Calculated properties

When Li3N (P6/mmm) is measured, the volume is 11.36 Å³/atom (diffraction). PET-MAD-S 1.6 (machine-learned potential) predicts that alpha-Li3N has an atomic volume of 10.9 Å³/atom.

PBE gives AuGaGeTe4 (space group I-4) an atomic volume of 31.8 Å³/atom.

In the lab, NbSn2 (Fddd) shows a volume of 22.12 Å³/atom (diffraction). PET-MAD-S 1.6 (machine-learned potential) predicts that NbSn2 (space group Fddd) has an atomic volume of 22.4 Å³/atom.

PBEsol predicts that Sc2Al (space group P63/mmc) has an atomic volume of 20.7 Å³/atom.

Stillinger-Weber (force field) gives HgZnS2 (space group R3m, No. 160) an atomic volume of 22.3 Å³/atom.

LDA predicts that CsRbAgSbCl6 (space group F-43m, No. 216) has an atomic volume of 27.8 Å³/atom.

PET-OMat-S (machine-learned potential) gives Fe2CoAu (space group Pmmm, No. 47) an atomic volume of 13.2 Å³/atom.

PET-OMAD-S (machine-learned potential) predicts that GeSc2SeTe3 (space group Imm2, No. 44) has an atomic volume of 26.6 Å³/atom.